{"compound": "Mg₂NiAu₄", "space_group": "I4/mmm, #139", "method": "HSEsol", "calculated band gap [eV]": 0.00}
{"compound": "rhombohedral tetraaluminium tricarbide", "system": "-3% biaxial strain in the (10-10) plane, other dimensions held", "method": "DD-r²SCANH", "calculated band gap [eV]": 2.18, "expt.": "unstrained Al4C3 (R-3m): band gap 2.0 eV (approximate value)"}
{"compound": "Y₂S₂Te", "space_group": "Immm, #71", "method": "HSE06", "calculated band gap [eV]": 2.64}
{"compound": "MgCu₂GeTeSe₃", "space_group": "Cm, #8", "method": "PBEsol0", "calculated band gap [eV]": 1.62}
{"compound": "Mg₂Hg₃SeTe₄", "space_group": "R3m, #160", "method": "SCAN", "calculated band gap [eV]": 0.00}
{"compound": "In2BiSbSe4", "space_group": "P2/m", "system": "-1.6% biaxial strain in the (001) plane", "method": "r2SCAN", "calculated band gap [eV]": 0.00}
{"compound": "Al₂HF₅", "space_group": "C2, #5", "method": "evGW0@PBEsol", "calculated band gap [eV]": 11.48}
{"compound": "tricalcium dinitride", "space_group": "P-3m1, #164", "method": "HSE06", "calculated band gap [eV]": 2.83, "expt.": "Ca3N2 (α, anti-bixbyite, Ia-3): band gap 1.55 eV"}
{"compound": "W₂AuPd₃", "space_group": "Pmm2, #25", "method": "HISS", "calculated band gap [eV]": 0.00}
{"compound": "Hf3SiO8", "space_group": "P-43m", "method": "BLYP", "calculated band gap [eV]": 4.31}
{"compound": "ordered Zr₃In₀.₅Ga₀.₅", "space_group": "Pm-3, #200", "method": "mBEEF", "calculated band gap [eV]": 0.00}
{"compound": "Li4CuBr5", "space_group": "R3m", "method": "HSE06", "calculated band gap [eV]": 3.37}
{"compound": "MgBe₂P₂", "space_group": "P-3m1, #164", "method": "r²SCANh", "calculated band gap [eV]": 1.52}
{"compound": "Ag₂GaAlS₄", "space_group": "I-4, #82", "method": "HSE06", "calculated band gap [eV]": 2.74}
{"compound": "GeSn3O8", "space_group": "Pmmm", "method": "HSE06", "calculated band gap [eV]": 2.72}
{"compound": "tetragonal strontium disilicide", "method": "HISS", "calculated band gap [eV]": 0.00, "expt.": "SrSi2 (P4132): band gap 0.04 eV (infrared optical conductivity)"}
{"compound": "B₇P₂Bi₃Sb₂", "space_group": "R3m, #160", "system": "at 7.5 GPa", "method": "r2SCAN", "calculated band gap [eV]": 0.18}
{"compound": "V₂Ta", "space_group": "P-3m1, #164", "system": "on the lattice of V2W", "method": "TM", "calculated band gap [eV]": 0.00, "expt.": "unstrained V2Ta (C-15, Fd-3m): band gap 0 eV (a metal, no gap)"}
{"compound": "Al₃BP₃Sb", "space_group": "P3m1, #156", "method": "HSE06", "calculated band gap [eV]": 0.00}
{"compound": "CaScPt₂", "space_group": "Amm2, #38", "method": "HSE06", "calculated band gap [eV]": 0.00}
{"compound": "ordered Sn₀.₂₅Si₀.₇₅", "space_group": "Pmma, #51", "system": "-3% uniaxial strain along [001], other dimensions held", "method": "LDA", "calculated band gap [eV]": 0.00}
{"compound": "Ta₃Mo₅", "space_group": "P4/mmm, #123", "method": "AM05", "calculated band gap [eV]": 0.00}
{"compound": "PtPdAgMg", "space_group": "Pmmm, #47", "method": "LDA+SOC", "calculated band gap [eV]": 0.00}
{"compound": "Ba2SrNAs", "space_group": "P4/mmm", "method": "HISS+SOC", "calculated band gap [eV]": 0.69}
{"compound": "Ta₂WNbC₂", "space_group": "Pm, #6", "method": "HSE06", "calculated band gap [eV]": 0.00}
{"compound": "wurtzite gallium monophosphide", "space_group": "P6₃mc, #186", "system": "at 1.5 GPa", "method": "WC", "calculated band gap [eV]": 1.32, "expt.": "GaP (P63mc): band gap 2.19 eV (nanostructure, film, 10 K, photoluminescence excitation)"}
{"compound": "MgZn2Se3", "space_group": "P-4m2", "method": "HISS+SOC", "calculated band gap [eV]": 2.99}
{"compound": "SrHfPdAs2", "space_group": "I-4m2", "system": "on the lattice of SrHfNiAs2", "method": "HISS", "calculated band gap [eV]": 0.48}
{"compound": "ordered HfTe₀.₅Se₀.₅", "space_group": "Imma, #74", "method": "HSE06+D3(BJ)", "remark": "doubtful: it relaxed to a cell whose proportions differ from the given one's by over 8%", "calculated band gap [eV]": 0.00}
{"compound": "Mg₂Cd₃Se₃Te₂", "space_group": "R3m, #160", "system": "-1.2% uniaxial strain along [0001]", "method": "B1WC", "calculated band gap [eV]": 1.25}
{"compound": "Al₂Ga₃N₄P", "space_group": "Imm2, #44", "method": "r2SCAN", "calculated band gap [eV]": 0.49}
{"compound": "In₂Al₃As₃P₂", "space_group": "Imm2, #44", "system": "at 4 GPa", "method": "PBEsol", "calculated band gap [eV]": 1.07}